| compound | symmetry | case | functional | volume [Å³/atom] | observed |
|---|---|---|---|---|---|
| δ-AuSn | - | biaxially strained by -1.2% in the (0001) plane | r²SCAN+D3(BJ) | 22.1 | unstrained AuSn (P63/mmc): volume 22.35 Å³/atom (diffraction) |
| Ca₃BPO₃ | P6₃/mmc, No. 194 | - | PET-MAD-S 1.6 (machine-learned potential) | 16.4 | - |
| Ti₃Pd | Pm-3n, No. 223 | - | r2SCAN | 16.0 | - |
| TaRuCo | P6₃/mmc, No. 194 | - | PBEsol | 13.4 | - |